{"formula": "NiSi", "sg": "Pmmn, orthorhombic", "case": "Ga_Ni, 1 in 16", "xc": "DFT (PBEsol)", "substitutional energy [eV]": 3.0}
{"formula": "Hf3Zr2S6Se4", "sg": "P3m1", "case": "Sc substituting for Zr (next to 6 S), 1 in 6", "xc": "HSE06+D3(BJ)", "remark": "doubtful: the moment doesn't fit the electron count, so bands are partly filled on this k-mesh", "theoretical maximum bandgap in the neighbourhood of the Fermi energy [eV]": 0.892, "theoretical electronic gap between occupied and empty levels [eV]": 0.000, "total spin moment ms of the cell [Bohr magnetons]": 0.500, "maximum local spin moment [Bohr magnetons]": 0.086}
{"formula": "Heusler FeCo2Ge", "sg": "Fm-3m, cubic", "xc": "DFT (LDA)", "DOS within ~0.4 eV of EF [states/eV per atom]": 1.235, "spin polarization ratio near the Fermi energy [%]": -65.86, "maximum local spin moment [Bohr magnetons]": 2.547}
{"formula": "Nb2W2O11", "sg": "R-3m, rhombohedral", "xc": "EV93", "direction-averaged hole mass mh (harmonic mean) [mₑ]": 2.535}
{"formula": "Sr2GaSbP", "sg": "P2_1/m, monoclinic", "xc": "r2SCAN+SOC", "DOS within ~0.2 eV of EF [states/eV per atom]": 0.382}
{"formula": "VSn3S8", "sg": "R-3m", "case": "Te substituting for S (next to 3 Sn), 1 in 16", "xc": "DFT (PBEsol)", "DOS within ~0.4 eV of EF [states/eV per atom]": 0.385, "spin polarization ratio near the Fermi energy [%]": 10.71, "total spin moment ms of the cell [Bohr magnetons]": 1.3, "maximum local spin moment [Bohr magnetons]": 1.008}
{"formula": "Hf5Ti2C7", "sg": "P-1", "case": "Ta substituting for Hf (site 3 of 3), 1 in 10", "xc": "optB88-vdW", "DOS within ~0.4 eV of EF [states/eV per atom]": 0.161}
{"formula": "TaNi5", "sg": "Cmmm, orthorhombic", "case": "Hf_Ta, 1 in 6", "xc": "hybrid DFT (HSE06)", "remark": "doubtful: it includes the strain energy of another functional's geometry", "substitutional energy [eV]": -0.4}
{"formula": "Ba5Al5P", "sg": "P-6m2, hexagonal", "xc": "rev-vdW-DF2", "DOS within ~0.4 eV of EF [states/eV per atom]": 0.404}
{"formula": "SrIr2P2", "sg": "P32", "case": "Fe substituting for Ir (site 1 of 2), 1 in 18", "xc": "hybrid DFT (HSE06)", "theoretical maximum bandgap in the neighbourhood of the Fermi energy [eV]": 0.364, "theoretical electronic gap between occupied and empty levels [eV]": 0.364, "total spin moment ms of the cell [Bohr magnetons]": 1, "maximum local spin moment [Bohr magnetons]": 2.172}
{"formula": "MnP-type RhGe", "xc": "DFT (PBEsol)", "V/N [Å³/atom]": 15, "expt.": "volume = 15.01 Å³/atom (diffraction)"}
{"formula": "Hf2Zr3S7Se3", "sg": "Cm, monoclinic", "case": "nanosheet, 2 layers", "xc": "SevenNet-0+D3(BJ) (machine-learned potential)", "cleaving energy [J/m^2]": 0.4}